First-principles data

| formula | space group | system | functional | remark | result | measured |
|---|---|---|---|---|---|---|
| Cu₃Mg₂SbO₆ | #167 | - | harmonic phonons in HSE06 (as a correction to r²SCAN's) | - | one-dimensional root-mean-square displacement of oxygen at 298 K (HSE06) 0.074 Å; centroid of the O partial phonon DOS (HSE06) 488 cm^-1 | - |
| Ca₅ScO₆ | #12 | - | phonons alone in PBEsol, at 300 K | - | electron λ_mfp(300 K) 11.0 nm | - |
| NbOsB | Pbam | (130) surface | r2SCAN | - | surface energy per unit area 3.14 J/m2 | - |
| MnCo₆Al₅ | #65 | - | r2SCAN | - | B0 179 GPa | - |
| Sr2LaN2 | R-3m | (0001) surface | r2SCAN | - | work function Φ 3.40 eV | - |
| stannite-type CuZn₂GaS₄ | - | temperature: 300 | Boltzmann equation in PET-MAD, on a structure that the potential relaxed and DFT didn't | - | average lattice thermal conductivity at 300 K from the Boltzmann transport equation with a machine-learned potential 11.90 W/mK; lattice contribution to the thermal conductivity at 300 K, maximum over all directions (Boltzmann transport, machine-learnt potential) 12.06 W/mK; MLIP-BTE phonon thermal conductivity at 300 K, minimised over all directions 11.56 W/mK; ratio of maximum to minimum directional lattice thermal conductivity at 300 K from the Boltzmann transport equation with a machine learning interatomic potential 1.04; mean phonon thermal conductivity κph at 300 K for isotopically pure material (Boltzmann transport, machine-learned force field) 12.05 W/mK; mean relative phonon linewidth at 300 K (BTE, machine-learning potential) 2.59 % | - |
| Lu3CuO6 | P-1 | - | AMSET without the carriers' screening of phonons (r²SCAN's bands fitted to HSE06's, with spin-orbit coupling) | - | μp at 300 K from AMSET 10 cm2/V·s; (S²σ)_max for hole doping (AMSET, T = 300 K) 4.4 μW/(cm K²); AMSET thermopower at 300 K for 10¹⁹ cm⁻³ hole doping 409 μV/K; figure of merit zT at 300 K and optimal hole doping, using an assumed value of κl 0.13; AMSET hole mobility along the second-best axis at 300 K 2 cm2/V·s; polar optical phonon scattering rate of holes in the pure crystal at 300 K 118.2 per ps | - |
| BaPdS₂ | #63 | - | DD-r²SCANH with spin-orbit coupling | - | computed band gap 1.30 eV | - |
| AuSb | #194 | - | r2SCAN | - | formation energy per atom 0.02 eV per atom | - |
| fcc Co | - | - | PBEsol, at 300 K with vibrations | - | vibrationally corrected PBEsol equilibrium volume at 300 K 10.55 Å^3/atom | volume = 11.17 Å³/atom (diffraction) |
| TaW₅ | #65 | (100) face | r2SCAN | - | surface energy per unit area 3.45 J/m2 | - |
| Ti₂ReRh | #225 | - | r2SCAN | - | B0 229 GPa | - |
| Tb₅Te₇ | #12 | - | r²SCAN+rVV10 | 4f moments left out | total magnetic moment per atom 0.00 μB/atom | - |
| K₂Pd₄P₃ | #119 | - | r2SCAN | - | elastic shear modulus 25 GPa; E 68 GPa | - |
| CaIr₂Ga₂ | #129 | - | r2SCAN | - | formation energy per atom -0.66 eV per atom | - |
| LiAcBi | #129 | - | r²SCAN+rVV10 | - | plasma energy along the a direction 0.72 eV; ħω_p,b 0.72 eV; ωp (E ∥ c) 0.51 eV; plasma frequency maximized over polarization directions 0.72 eV | - |
| Co3Sn4 | C2/m | (20-1) surface | r2SCAN | - | surface energy per unit area 1.04 J/m2 | - |
| Sc₆Fe₂Hg | #71 | (110) face | r2SCAN | - | surface energy per unit area 1.23 J/m2 | - |
| half-Heusler TiFeSb | - | - | r²SCAN, Reuss's bound at 300 K | - | r2SCAN Reuss-averaged bulk modulus at 300 K 96.2 GPa | - |
| benjaminite Ag₃Bi₇S₁₂ | - | - | r²SCAN+rVV10 | - | smallest principal value of the conduction-band effective mass tensor 0.15 m_0; maximum directional electron effective mass 1.85 m_0; vertical energy gap from the conduction band edge to the next band up 0.08 eV; smallest vertical gap to the next band up among states near the conduction band edge 0.02 eV; energy of the lowest opposite-spin conduction state above the conduction band minimum 0.00 eV; minimum eigenvalue of the hole effective-mass tensor 0.51 m_0 | - |
| SrAl₂S₄ | #166 | - | HSE06 | - | computed band gap 2.48 eV | - |
| Li₂GeTe₃ | #36 | - | AMSET without the carriers' screening of phonons (r²SCAN's bands fitted to HSE06's, with spin-orbit coupling) | - | electron mobility at 600 K (AMSET) 14 cm2/V·s; peak n-type thermoelectric power factor S²σ at 600 K from AMSET 7.5 μW/(cm K²); Seebeck coefficient calculated with AMSET at 600 K and an electron concentration of 10¹⁹ cm⁻³ -416 μV/K; peak n-type ZT at 600 K with an assumed lattice thermal conductivity 0.39; electron drift mobility along the second-best axis at T = 600 K from AMSET 14 cm2/V·s; intrinsic electron–polar-phonon scattering rate at 600 K 137.8 per ps | - |
| CaAu₂O₄ | #88 | - | HSE06 | - | formation energy per atom -1.02 eV per atom | - |
| Ag₂GeTeS₂ | #44 | (011) face | r2SCAN | - | surface energy per unit area 0.26 J/m2 | - |
| orthorhombic NdCoO₃ | - | - | r2SCAN | - | volume per atom 10.8 Å^3/atom | NdCoO3 (Pm-3m): volume = 10.72 Å³/atom (diffraction) |
| HgCd₂S₃ | #44 | - | r2SCAN | - | B0 60 GPa | - |
| ordered In₀.₅Al₀.₅N | #33 | - | r²SCAN+rVV10 | - | computed Kane energy EP of the lowest direct interband transition 8.54 eV | - |
| ZnMnIn₄S₈ | #8 | - | HSE06 | - | computed lowest direct bandgap 1.75 eV; bandgap calculated with spin–orbit coupling (SOC) 1.65 eV | - |
| K2PtAs | Cmcm | - | r2SCAN | - | largest atom-resolved magnetic moment 0.15 μB; μ_0M_s 0.05 T; abs(P(EF)) 42 % | - |
| lithiowodginite (LiTa₃O₈) | - | - | HSE06 | - | computed lowest direct bandgap 5.11 eV; crystal density 8.16 g cm⁻³; E_hull (compound itself excluded from the hull) -5 meV/atom | - |
| Sb₂OSeS | #12 | - | HSE06 | - | computed band gap 1.62 eV | - |
| Cu₃(AsO₄)₂ | #2 | - | r²SCAN+U | - | elastic shear modulus 42 GPa; E 106 GPa | - |